Calculated properties

cubic BaZrO3 (Pm-3m), at 9 GPa
functional: SevenNet-0 (machine-learned potential)
remark: without LO-TO splitting
highest-frequency Γ mode without LO–TO splitting: 541 cm-1
lab value: BaZrO3 (cubic perovskite, Pm-3m) at ambient pressure: highest zone-centre phonon = 516 cm⁻¹ (single crystal, infrared reflectivity with Kramers-Kronig analysis)

YIn3O6 (#146)
functional: GGA-PBE
remark: doubtful
orientationally averaged effective hole mass (harmonic average): 3.422 mₑ

FePtNi2 (R-3m)
functional: GGA-PBEsol
V/N: 12.1 Å^3/atom

β-Si3N4, +1.5% (0001) biaxial strain, out-of-plane dimension fixed
functional: HSE06@PBE
computed E_g (direct): 5.960 eV
lab value: unstrained Si3N4 (c (cubic), Fd-3m): band gap = 4.8 eV

LiZn2InSe4 (I-42m)
functional: GGA-PBE
computed E_g: 1.36 eV

Al4PSb3 (#38), at the lattice parameters of Ga4PSb3
functional: PBEsol+D3
computed E_g (direct): 0.286 eV

LaScAl2O6 (#44), [001] axis strained uniaxially by +1.5%
functional: GGA-PBE
V/N: 10.6 Å^3/atom

Al2AsSb (P3m1)
functional: GGA-PBEsol
E_form: -0.23 eV atom⁻¹

Ba4HfCr3O12 (#65)
functional: r²SCAN
magnetic moment per atom: 0.30 μB per atom

RbFeRhF6 (#74)
functional: r²SCAN
largest on-site spin moment: 3.790 μ_B

TiNbO4 (#119)
functional: r²SCAN
E_form: -3.02 eV atom⁻¹

HfTi3Si4 (#31), -0.5% (001) biaxial strain
functional: PW91
remark: doubtful: the average over energy may be far from the value at the Fermi level itself, and can even change the other way
DOS near E_F (about ±0.4 eV): 0.390 states/eV per atom

Ga2O3 (#160), at the lattice parameters of Al2O3
functional: GGA-PBEsol
remark: without LO-TO splitting
highest-frequency Γ mode without LO–TO splitting: 857 cm-1
lab value: Ga2O3 (C2/m): highest zone-centre phonon = 767 cm⁻¹ (at room temperature, by Raman scattering, on a single crystal)

scrutinyite-type SnO2
functional: GGA-PBEsol
computed E_g: 0.86 eV
lab value: SnO2 (Pbcn): band gap = 3.74 eV (film, optical transmission)

CdGeI4 (Pm), -2.25% uniaxial strain along [010]
functional: PET-MAD-S 1.6+D3(BJ) (machine-learned potential)
V/N: 35.2 Å^3/atom

CsCl (#221), at the lattice parameters of CsBr
functional: GW (G₀W₀@LDA)
computed E_g (direct): 7.049 eV
lab value: unstrained CsCl (CsCl type, Pm-3m): band gap = 8.3 eV (mostly low-temperature values)